Calculated properties

We ran r2SCAN on Sr2ZnO3 (Pnma) (+2% biaxial strain in the (100) plane, other dimensions held) (remark: without LO-TO splitting) and found that its highest zone-center phonon is 520 cm-1.

When Cd2HgZn3S6 (P3m1) is calculated with r2SCAN (remark: without LO-TO splitting), the highest zone-center phonon is 339 cm-1.

We ran rVV10 on Bi2Te3-type In2Te3 (remark: without LO-TO splitting) and found that its highest zone-center phonon is 133 cm-1.

When Sc3B4 (Immm) is calculated with PBEsol (remark: without LO-TO splitting), the highest zone-center phonon is 790 cm-1.

When In4N3P (Cm) is calculated with r2SCAN (remark: without LO-TO splitting), the highest zone-center phonon is 519 cm-1.

We ran r2SCAN on NiAl (Pmmn) (remark: without LO-TO splitting) and found that its highest zone-center phonon is 399 cm-1.

When FeB-type TiSi (Pnma) is calculated with PET-MAD-S 1.6 (machine-learned potential) (remark: without LO-TO splitting), the highest zone-center phonon is 448 cm-1.

We ran AM05 on CuZnGe (F-43m) (remark: without LO-TO splitting) and found that its highest zone-center phonon is 209 cm-1.

We ran r2SCAN on TiFeNiAl (F-43m) (remark: without LO-TO splitting) and found that its highest zone-center phonon is 342 cm-1.

We ran r2SCAN on As2O3 (P31c) (remark: without LO-TO splitting) and found that its highest zone-center phonon is 778 cm-1. Experimentally, As2O3 (P21/c) has a highest zone-centre phonon of 814 cm⁻¹ (Raman).

We ran PET-MAD-S 1.6 (machine-learned potential) on KAgAsCl6 (C2) (remark: without LO-TO splitting) and found that its highest zone-center phonon is 279 cm-1.

We ran r2SCAN on CaF2-type NiSi2 (biaxial ε∥ = +2.4%, (111) plane) (remark: without LO-TO splitting) and found that its highest zone-center phonon is 334 cm-1.